Computed values

Formula, Space group, System, Theory, Remark, Result, lab value
cubic BiCs2F6Rb, #225, -, CAM-B3LYP, -, calculated band gap 9.09 eV, -
tetragonal Ge2MgSc2, #127, -, GGA-PBEsol, -, volume per atom 18.9 A^3/atom, -
Ti6O, P-31m, -2.4% biaxial strain in the (11-20) plane, HSE06, -, DOS within ~0.2 eV of E_F 0.449 states/eV per atom; strain energy 16.53 meV/atom; average in-plane stress (tensile positive) -7.474 GPa, -
KRb5Cu2Br4, C2/m, on the lattice of KRb5Au2Br4, GGA-PBEsol, doubtful, electron effective mass 0.75 mₑ, -
orthorhombic ordered Ba0.5Ca0.5Mg2Bi2, #67, -, GGA-PBEsol, -, volume per atom 30.2 A^3/atom, -
monoclinic Al3CoCu2LiScTa, #6, -, BEEF-vdW, -, formation enthalpy -0.22 eV per atom, -
tetragonal ordered Zr4CuAs0.5P0.5, #83, under an applied pressure of 20 GPa, r²SCAN, -, DOS within ~0.4 eV of E_F 0.717 states/eV per atom, -
hexagonal C2SiZr, #186, -, LDA, -, calculated band gap 0.76 eV, -
tetragonal ordered SnS0.2Se0.6Te0.2, #107, -2% strain applied along the [001] axis, r²SCAN, -, strain energy 2.939 meV/atom; longitudinal stress in uniaxial tension (+) or compression (−) -1.725 GPa, -
cubic CmPt2, #227, "ε = +1% along [111], all other strain components zero", rVV10, -, DOS within ~0.2 eV of E_F 0.485 states/eV per atom; spin polarization near the Fermi level 0.31 %; maximum site-projected spin moment 6.719 μB, -
rhombohedral AsGa2O7PSr, #146, -, r²SCAN, -, formation enthalpy -2.14 eV per atom, -
trigonal Ga2In4SSe5, #156, under an applied pressure of 4 GPa, GLLB-SC, -, calculated smallest valence-to-conduction band gap at the same k-point 1.140 eV, -
tetragonal Pt6SnW, #123, -, SCAN+rVV10, -, DOS within ~0.2 eV of E_F 0.765 states/eV per atom, -
hexagonal STi, #194, -, GGA-PBEsol, -, formation enthalpy -1.61 eV per atom, formation enthalpy = -282.1 kJ/mol (298.15 K)
Ni3In, Pm-3m, -, WC, -, DOS within ~0.2 eV of E_F 1.172 states/eV per atom; mean Fermi speed 2.153 10⁵ m/s; spin polarization near the Fermi level -31.10 %; maximum site-projected spin moment 0.184 μB, -
kesterite CdCu2GeSe4, -, -, B3PW91, -, calculated smallest valence-to-conduction band gap at the same k-point 1.257 eV, CdCu2GeSe4 (I-42m): band gap = 1.29 eV (300 K)